Zn₂GeO₄ (space group I4̄2m) | PBEsol+D3(BJ) | calculated band gap 2.02 eV; vs experiment: Zn2GeO4 (willemite, R-3): band gap = 4.6 eV
1T-NbS₂ (space group P3̄m1) | HISS+SOC | calculated band gap 0.00 eV; vs experiment: NbS2 (P63/mmc): band gap = 0 eV (a metal, no gap)